When wurtzite zinc telluride (P63mc, no. 186) (pressure: 1.5 GPa) is calculated with HSE06@PBE, the computed VBM–CBM gap is 2.38 eV. Experiment gives ZnTe (P63mc) a band gap of 2.3 eV (nanostructure, micro-photoluminescence of single nanowires at room temperature). When Al3W2 (I4/mmm, no. 139) is calculated with PBEsol, the incompressibility is 164 GPa.